DFT results

PuTe3 in Cmcm was studied in HSE06, where its calculated band gap E_g equals 0.00 eV.

Within HSE06, YAuGe in P6_3mc, no. 186 is found to have a calculated band gap E_g of 0.00 eV. Measurements on it find a band gap of 0 eV (a metal, no gap).

CoPO4 in Pna2_1, no. 33 was studied in HSE06, where its calculated band gap E_g equals 3.07 eV.

Ca2Cu(PO4)2 in C2/m, no. 12 was studied in r²SCAN+U, where its calculated band gap E_g equals 2.49 eV.

Within r²SCAN+U, V3BO6 in Pnma, no. 62 is found to have a calculated band gap E_g of 0.64 eV.

FeRhIr in P3m1, no. 156 was studied in HSE06, where its calculated band gap E_g equals 0.00 eV.

Within r2SCAN, SrIn3 in Pmmn, no. 59 is found to have a calculated band gap E_g of 0.00 eV.

Within HSE06, C12H15NO6 in P21 is found to have a calculated band gap E_g of 4.22 eV.

Within HSE06, ZnAl2TeSe3 in P1, no. 1 is found to have a calculated band gap E_g of 2.82 eV.

Li5AgSe3 in C2/c, no. 15 was studied in HSE06, where its calculated band gap E_g equals 2.82 eV.

Within HSE06, Cu2OSe in Cmcm, no. 63 is found to have a calculated band gap E_g of 0.00 eV.

Within HSE06, Ti6O11 in P-1, no. 2 is found to have a calculated band gap E_g of 0.77 eV.